Relaxed structures from a DFT study of interstitial Ta in Sc2O3 (Ia-3)

They can include metastable forms and reference structures, such as a clean host or a free molecule. Learned potentials proposed many of the starting structures, and made any amorphous part.

A periodic cell (O48Sc32Ta, charge +1), relaxed in DD-RSH-CAM:
81
Lattice="0 0 -9.8336 0 9.8336 0 9.8336 0 0" pbc="T T T"
O 3.54 1.292 -8.907
O 6.273 3.59 -8.941
O 1.448 6.197 -8.903
O 8.432 8.543 -8.853
O 8.907 1.431 -8.552
O 5.915 6.321 -8.558
O 3.968 8.447 -8.552
O 6.213 0.95 -8.465
O 0.962 3.534 -8.538
O 3.638 3.973 -8.464
O 1.327 8.924 -8.493
O 8.56 5.895 -8.428
Sc 4.896 2.437 -7.747
Sc 0.188 7.388 -7.744
Sc 2.81 0.018 -7.387
Sc 7.746 0.173 -7.361
Sc 7.023 4.726 -7.403
Sc 2.125 4.882 -7.378
Ta 7.386 7.368 -7.38
Sc 0.04 2.463 -7.017
Sc 4.746 7.344 -7.018
O 1.298 0.927 -6.3
O 8.557 3.95 -6.299
O 3.608 5.808 -6.271
O 6.208 8.839 -6.335
O 3.974 1.365 -6.226
O 5.862 3.468 -6.211
O 0.968 6.285 -6.211
O 8.856 8.414 -6.206
O 1.396 3.608 -5.857
O 6.337 6.19 -5.911
O 3.486 8.537 -5.861
O 8.496 1.309 -5.823
Sc 2.469 2.09 -4.916
Sc 7.388 2.793 -4.898
Sc 0.016 4.902 -4.917
Sc 4.932 4.89 -4.924
Sc 2.456 7.001 -4.893
Sc 0.01 9.82 -4.905
Sc 4.909 9.824 -4.928
Sc 7.363 7.729 -4.745
O 6.303 1.28 -3.988
O 3.553 3.611 -3.984
O 8.466 6.196 -3.965
O 1.385 8.523 -3.972
O 0.948 1.366 -3.626
O 8.909 3.521 -3.624
O 3.992 6.284 -3.635
O 5.827 8.477 -3.605
O 3.629 0.931 -3.55
O 6.228 3.956 -3.548
O 1.31 5.843 -3.537
O 8.554 8.888 -3.485
Sc 4.92 2.449 -2.825
Sc 0.036 7.363 -2.808
Sc 7.018 0.022 -2.452
Sc 2.827 4.901 -2.464
Sc 7.751 4.878 -2.478
Sc 2.108 9.832 -2.466
Sc 0.016 2.45 -2.104
Sc 4.9 7.371 -2.123
O 8.541 0.943 -1.381
O 1.307 3.97 -1.381
O 6.215 5.845 -1.447
O 3.626 8.891 -1.394
O 5.86 1.378 -1.305
O 3.988 3.534 -1.304
O 8.943 6.256 -1.326
O 0.944 8.449 -1.295
O 3.551 6.21 -0.959
O 6.303 8.538 -0.965
O 1.384 1.289 -0.946
O 8.466 3.62 -0.942
Sc 7.407 7.004 -0.187
Sc 0.004 0.009 -0.006
Sc 7.381 2.107 -0.032
Sc 2.467 2.81 -0.014
Sc 0.026 4.909 -0.001
Sc 4.927 4.914 -0.024
Sc 2.481 7.732 -0.038
Sc 4.919 9.831 -0.013

A periodic cell (O48Sc32Ta, net moment 1 μB), relaxed in DD-RSH-CAM with forces of up to 0.13 eV/Å left:
81
Lattice="0 0 -9.8336 0 9.8336 0 9.8336 0 0" pbc="T T T"
Sc 0.006 9.828 -9.829
Sc 4.935 9.816 -9.832
O 3.542 1.29 -8.905
O 6.28 3.576 -8.939
O 1.445 6.192 -8.905
O 8.501 8.529 -8.87
O 8.908 1.426 -8.556
O 3.961 8.449 -8.558
O 6.208 0.956 -8.465
O 0.959 3.531 -8.543
O 3.635 3.966 -8.462
O 8.545 5.878 -8.497
O 5.897 6.25 -8.544
O 1.341 8.923 -8.486
Sc 4.903 2.44 -7.746
Sc 0.16 7.376 -7.736
Sc 2.812 0.015 -7.386
Sc 7.739 0.142 -7.373
Sc 7.03 4.756 -7.392
Sc 2.124 4.885 -7.378
Ta 7.385 7.369 -7.38
Sc 0.033 2.461 -7.018
Sc 4.776 7.357 -7.027
O 1.301 0.934 -6.302
O 8.561 3.943 -6.298
O 3.595 5.81 -6.278
O 6.222 8.856 -6.266
O 3.976 1.369 -6.221
O 5.861 3.472 -6.206
O 0.975 6.284 -6.206
O 8.874 8.484 -6.22
O 1.394 3.61 -5.859
O 6.268 6.204 -5.894
O 3.491 8.541 -5.859
O 8.49 1.322 -5.826
Sc 2.469 2.092 -4.916
Sc 7.388 2.794 -4.9
Sc 0.001 4.917 -4.932
Sc 4.929 4.905 -4.935
Sc 2.458 7.002 -4.9
Sc 4.922 9.814 -4.927
Sc 9.833 9.822 -4.92
Sc 7.375 7.721 -4.776
O 6.305 1.283 -3.982
O 3.546 3.61 -3.981
O 8.467 6.191 -3.958
O 1.388 8.527 -3.974
O 0.952 1.373 -3.625
O 8.908 3.524 -3.625
O 3.985 6.287 -3.632
O 5.829 8.471 -3.593
O 3.628 0.934 -3.543
O 6.224 3.959 -3.545
O 1.308 5.845 -3.539
O 8.559 8.889 -3.489
Sc 4.919 2.45 -2.823
Sc 0.033 7.364 -2.809
Sc 2.109 -0.001 -2.466
Sc 7.02 0.015 -2.455
Sc 2.825 4.9 -2.464
Sc 7.75 4.884 -2.475
Sc 0.017 2.45 -2.107
Sc 4.902 7.37 -2.121
O 8.545 0.941 -1.385
O 1.307 3.967 -1.387
O 6.21 5.843 -1.443
O 3.627 8.889 -1.391
O 5.862 1.376 -1.304
O 3.984 3.528 -1.305
O 8.941 6.262 -1.338
O 0.951 8.446 -1.298
O 3.548 6.205 -0.957
O 6.302 8.542 -0.973
O 1.39 1.289 -0.949
O 8.463 3.617 -0.949
Sc 7.394 7.012 -0.157
Sc 7.382 2.105 -0.03
Sc 2.467 2.808 -0.015
Sc 0.012 4.92 -0.003
Sc 4.938 4.912 -0.009
Sc 2.478 7.731 -0.031

A periodic cell (O48Sc32Ta, charge -1), relaxed in DD-RSH-CAM with forces of up to 0.23 eV/Å left:
81
Lattice="0 0 -9.8336 0 9.8336 0 9.8336 0 0" pbc="T T T"
Sc 4.932 4.918 -9.828
Sc 9.829 4.931 -9.832
Sc 4.953 9.797 -9.796
Sc 9.83 9.827 -9.816
O 3.536 1.296 -8.895
O 6.276 3.584 -8.933
O 1.43 6.193 -8.897
O 8.532 8.523 -8.88
O 8.898 1.431 -8.557
O 3.924 8.457 -8.556
O 6.193 0.992 -8.458
O 0.952 3.528 -8.538
O 3.621 3.969 -8.457
O 8.525 5.866 -8.533
O 5.868 6.216 -8.524
O 1.331 8.934 -8.472
Sc 4.898 2.457 -7.738
Sc 0.116 7.358 -7.712
Sc 2.799 0.024 -7.38
Sc 7.713 0.118 -7.391
Sc 7.037 4.801 -7.358
Sc 2.117 4.891 -7.368
Ta 7.376 7.369 -7.376
Sc 0.018 2.458 -7.011
Sc 4.798 7.39 -7.037
O 1.294 0.945 -6.292
O 8.556 3.925 -6.291
O 3.584 5.813 -6.276
O 3.964 1.386 -6.211
O 5.852 3.486 -6.193
O 0.991 6.291 -6.194
O 8.879 8.532 -6.226
O 6.228 8.879 -6.218
O 1.38 3.619 -5.854
O 6.216 6.226 -5.868
O 3.485 8.556 -5.851
O 8.474 1.332 -5.814
Sc 9.797 4.952 -4.952
Sc 2.457 2.105 -4.909
Sc 7.381 2.799 -4.891
Sc 4.919 4.921 -4.932
Sc 2.456 7.01 -4.898
Sc 4.923 9.816 -4.92
Sc 9.817 9.829 -4.922
Sc 7.392 7.711 -4.798
O 6.293 1.294 -3.97
O 3.53 3.617 -3.97
O 1.388 8.538 -3.964
O 8.459 6.192 -3.924
O 0.947 1.384 -3.617
O 8.895 3.536 -3.619
O 3.97 6.293 -3.621
O 5.815 8.472 -3.584
O 3.618 0.945 -3.531
O 6.211 3.964 -3.529
O 1.297 5.854 -3.536
O 8.558 8.897 -3.484
Sc 4.909 2.456 -2.81
Sc 0.024 7.368 -2.799
Sc 2.106 0.006 -2.456
Sc 7.011 0.016 -2.457
Sc 2.811 4.908 -2.459
Sc 7.738 4.898 -2.458
Sc 0.007 2.458 -2.106
Sc 4.892 7.38 -2.117
O 8.538 0.951 -1.387
O 1.299 3.968 -1.386
O 6.193 5.852 -1.43
O 3.619 8.894 -1.379
O 5.854 1.379 -1.297
O 3.97 3.529 -1.299
O 8.934 6.276 -1.331
O 0.945 8.456 -1.294
O 3.528 6.21 -0.952
O 6.291 8.555 -0.99
O 1.385 1.298 -0.946
O 8.457 3.621 -0.946
Sc 7.358 7.037 -0.114
Sc 7.368 2.116 -0.024
Sc 2.459 2.809 -0.007
Sc 2.459 7.738 -0.018

A periodic cell (O48Sc32Ta, charge +1, net moment 2 μB), relaxed in DD-RSH-CAM:
81
Lattice="0 0 -9.8336 0 9.8336 0 9.8336 0 0" pbc="T T T"
Sc -0.001 0.009 -9.83
Sc 4.924 9.83 -9.822
O 3.534 1.298 -8.895
O 6.274 3.595 -8.928
O 1.437 6.2 -8.897
O 8.482 8.516 -8.853
O 6.198 0.964 -8.453
O 8.898 1.423 -8.549
O 0.95 3.539 -8.538
O 3.629 3.978 -8.455
O 8.539 5.917 -8.482
O 5.906 6.294 -8.532
O 3.95 8.454 -8.541
O 1.326 8.921 -8.476
Sc 4.896 2.45 -7.734
Sc 0.2 7.377 -7.746
Sc 2.8 0.035 -7.378
Sc 7.722 0.151 -7.368
Sc 7.026 4.761 -7.381
Sc 2.116 4.88 -7.371
Ta 7.374 7.376 -7.374
Sc 0.02 2.465 -7.014
Sc 4.717 7.371 -7.003
O 1.287 0.936 -6.294
O 8.551 3.95 -6.296
O 3.591 5.827 -6.274
O 6.208 8.833 -6.266
O 3.966 1.376 -6.212
O 5.852 3.49 -6.199
O 0.966 6.294 -6.207
O 8.845 8.454 -6.217
O 1.383 3.616 -5.854
O 6.268 6.231 -5.897
O 3.479 8.548 -5.853
O 8.476 1.318 -5.822
Sc 4.904 0.003 -4.912
Sc 9.828 0.001 -4.912
Sc 2.457 2.102 -4.907
Sc 7.376 2.797 -4.897
Sc 4.917 4.905 -4.92
Sc 9.825 4.917 -4.927
Sc 2.442 7.009 -4.883
Sc 7.349 7.731 -4.709
O 6.292 1.289 -3.975
O 3.538 3.621 -3.974
O 8.444 6.202 -3.954
O 1.374 8.533 -3.969
O 0.937 1.373 -3.621
O 8.897 3.529 -3.622
O 3.976 6.296 -3.624
O 5.824 8.481 -3.579
O 3.619 0.94 -3.536
O 6.213 3.968 -3.54
O 1.294 5.851 -3.535
O 8.538 8.889 -3.487
Sc 4.907 2.46 -2.813
Sc 0.032 7.37 -2.806
Sc 2.101 0.007 -2.46
Sc 2.814 4.907 -2.456
Sc 7.74 4.875 -2.476
Sc 7.01 0.04 -2.439
Sc 0.009 2.455 -2.102
Sc 4.884 7.379 -2.109
O 8.537 0.947 -1.376
O 1.297 3.975 -1.378
O 6.211 5.859 -1.429
O 3.621 8.898 -1.381
O 5.852 1.385 -1.293
O 3.978 3.542 -1.294
O 8.926 6.268 -1.336
O 0.941 8.451 -1.292
O 6.306 8.546 -0.962
O 1.379 1.294 -0.941
O 8.458 3.625 -0.94
O 3.542 6.214 -0.947
Sc 7.401 7.017 -0.208
Sc 7.374 2.116 -0.018
Sc 2.459 2.812 -0.009
Sc 0.01 4.912 -0.003
Sc 4.922 4.914 -0.003
Sc 2.475 7.739 -0.033

A periodic cell (O48Sc32Ta, charge +2, net moment 1 μB), relaxed in DD-RSH-CAM:
81
Lattice="0 0 -9.8336 0 9.8336 0 9.8336 0 0" pbc="T T T"
O 3.542 1.295 -8.905
O 6.287 3.612 -8.929
O 1.453 6.193 -8.902
O 8.425 8.519 -8.847
O 8.901 1.418 -8.555
O 6.21 0.964 -8.462
O 0.962 3.53 -8.541
O 3.644 3.978 -8.467
O 5.944 6.38 -8.548
O 3.953 8.449 -8.547
O 1.321 8.917 -8.486
O 8.568 5.928 -8.423
Sc 0.243 7.369 -7.753
Sc 4.896 2.447 -7.742
Sc 2.805 0.035 -7.388
Sc 7.726 0.179 -7.382
Sc 7.042 4.72 -7.383
Sc 2.13 4.865 -7.376
Ta 7.386 7.367 -7.383
Sc 0.039 2.454 -7.021
Sc 4.691 7.363 -7.01
O 1.291 0.921 -6.297
O 8.558 3.936 -6.302
O 3.615 5.815 -6.278
O 6.201 8.804 -6.341
O 3.973 1.37 -6.222
O 5.868 3.481 -6.208
O 0.982 6.284 -6.217
O 8.826 8.355 -6.215
O 1.394 3.605 -5.859
O 6.346 6.215 -5.919
O 3.482 8.541 -5.863
O 8.482 1.286 -5.835
Sc 4.9 0.003 -4.918
Sc 2.466 2.095 -4.915
Sc 7.388 2.782 -4.895
Sc 0.015 4.896 -4.92
Sc 4.926 4.886 -4.916
Sc 2.452 6.999 -4.883
Sc 0.013 9.827 -4.901
Sc 7.353 7.717 -4.687
O 6.296 1.279 -3.989
O 3.554 3.614 -3.983
O 8.456 6.193 -3.955
O 1.381 8.522 -3.975
O 3.628 0.931 -3.551
O 0.943 1.357 -3.63
O 8.909 3.517 -3.628
O 3.991 6.285 -3.633
O 5.828 8.477 -3.6
O 6.226 3.956 -3.548
O 1.306 5.841 -3.541
O 8.547 8.88 -3.492
Sc 4.918 2.452 -2.82
Sc 0.046 7.36 -2.81
Sc 2.824 4.901 -2.464
Sc 7.751 4.861 -2.481
Sc 2.11 9.832 -2.467
Sc 7.018 0.038 -2.449
Sc 0.018 2.448 -2.11
Sc 4.889 7.374 -2.12
O 8.543 0.944 -1.382
O 1.308 3.969 -1.38
O 6.222 5.854 -1.438
O 3.629 8.893 -1.391
O 5.861 1.383 -1.301
O 3.993 3.544 -1.3
O 8.942 6.256 -1.33
O 0.945 8.448 -1.296
O 3.555 6.21 -0.956
O 6.314 8.541 -0.975
O 1.382 1.286 -0.947
O 8.472 3.621 -0.941
Sc 7.417 7.016 -0.243
Sc 0.011 0.015 -0.015
Sc 4.92 0.002 -0.01
Sc 7.382 2.117 -0.034
Sc 2.469 2.805 -0.016
Sc 0.035 4.896 -0.013
Sc 4.923 4.908 -0.027
Sc 2.485 7.733 -0.049

A periodic cell (O48Sc32Ta, charge +1, net moment 2 μB), relaxed in HSE06 with forces of up to 0.20 eV/Å left:
81
Lattice="0 0 -9.8336 0 9.8336 0 9.8336 0 0" pbc="T T T"
Sc 4.923 0 -9.822
Sc 9.823 0.012 -9.831
Sc 0.016 4.909 -9.832
O 3.527 1.296 -8.901
O 6.273 3.598 -8.936
O 1.447 6.197 -8.899
O 8.47 8.52 -8.849
O 8.901 1.439 -8.555
O 0.95 3.53 -8.538
O 3.63 3.987 -8.452
O 8.543 5.916 -8.477
O 5.907 6.302 -8.539
O 3.95 8.451 -8.549
O 1.323 8.932 -8.476
O 6.193 0.965 -8.448
Sc 4.889 2.453 -7.74
Sc 0.208 7.382 -7.744
Sc 2.804 0.036 -7.382
Sc 7.727 0.163 -7.363
Sc 7.024 4.756 -7.385
Sc 2.112 4.878 -7.367
Ta 7.376 7.369 -7.376
Sc 0.026 2.46 -7.009
Sc 4.707 7.367 -7.005
O 1.287 0.928 -6.297
O 8.557 3.951 -6.302
O 3.592 5.816 -6.272
O 6.21 8.829 -6.275
O 3.967 1.384 -6.211
O 5.849 3.478 -6.196
O 0.966 6.297 -6.201
O 8.84 8.445 -6.211
O 6.278 6.229 -5.899
O 8.476 1.32 -5.811
O 1.388 3.618 -5.848
O 3.468 8.552 -5.849
Sc 4.903 0.003 -4.92
Sc 2.454 2.1 -4.909
Sc 7.38 2.802 -4.894
Sc 4.925 4.903 -4.917
Sc 9.827 4.916 -4.926
Sc 2.442 7.005 -4.877
Sc 9.829 9.829 -4.91
Sc 7.345 7.731 -4.692
O 6.293 1.289 -3.983
O 3.533 3.62 -3.979
O 8.442 6.193 -3.954
O 1.383 8.536 -3.968
O 0.937 1.376 -3.621
O 8.903 3.525 -3.622
O 3.983 6.299 -3.626
O 5.809 8.483 -3.58
O 3.619 0.938 -3.533
O 6.212 3.966 -3.531
O 1.293 5.844 -3.528
O 8.547 8.895 -3.476
Sc 4.907 2.459 -2.814
Sc 0.033 7.367 -2.81
Sc 2.099 0.007 -2.455
Sc 2.819 4.907 -2.459
Sc 7.741 4.873 -2.473
Sc 7.007 0.041 -2.444
Sc 0.009 2.456 -2.102
Sc 4.883 7.379 -2.106
O 8.537 0.948 -1.384
O 1.298 3.976 -1.384
O 6.204 5.853 -1.438
O 3.625 8.903 -1.386
O 5.847 1.39 -1.294
O 3.979 3.536 -1.294
O 8.94 6.264 -1.335
O 0.932 8.45 -1.29
O 6.307 8.555 -0.96
O 1.382 1.294 -0.937
O 8.457 3.626 -0.933
O 3.532 6.213 -0.947
Sc 7.404 7.017 -0.22
Sc 7.368 2.114 -0.022
Sc 2.462 2.815 -0.007
Sc 4.918 4.918 -0.007
Sc 2.472 7.744 -0.038
